First-principles data

Q: What does r2SCAN give for Ti3W3Al2C4 (space group P3m1) (+0.8% uniaxial strain along [0001])?
A: The atomic volume is 12 Å³/atom.

Experimentally, Bi2O2Se (I4/mmm) has a volume of 18.49 Å³/atom (diffraction).
Q: What does HSE06 give for bismuth oxyselenide (space group I4/mmm)?
A: The atomic volume is 18 Å³/atom.

Task: estimate the PBEsol result for Ge9Sn (space group I-4) (+0.8% biaxial strain in the (001) plane).
Answer: atomic volume 24 Å³/atom

Q: What does OFR2 give for MnFe3 (space group P63/mmc) (remark: doubtful)?
A: The atomic volume is 10 Å³/atom.

Task: estimate the LDA result for MgFeIr (space group Imma) (parallel spins).
Answer: atomic volume 14 Å³/atom

Q: What does MACE-MPA-0 (machine-learned potential) give for Ti2ReIr2CoAl2 (space group P-4m2)?
A: The atomic volume is 14 Å³/atom.

Task: estimate the HSE06 result for Pb6SSe4Te (space group P3m1).
Answer: atomic volume 30 Å³/atom

Task: estimate the HISS result for ordered Hf0.5Zr0.5Fe2 (space group P-3m1).
Answer: atomic volume 16 Å³/atom

Q: What does r2SCAN give for Hg2Mg2SeTe3 (space group P3m1)?
A: The atomic volume is 33 Å³/atom.

Task: estimate the WC result for Pt5NiAg4 (space group P4/mmm).
Answer: atomic volume 15 Å³/atom

Q: What does N12 give for ε-FeSi (space group P213) (-3% biaxial strain in the (110) plane)?
A: The atomic volume is 10 Å³/atom.

Q: What does SevenNet-l3i5 (machine-learned potential) give for ordered Ge0.125Si0.875 (space group R-3m)?
A: The atomic volume is 23 Å³/atom.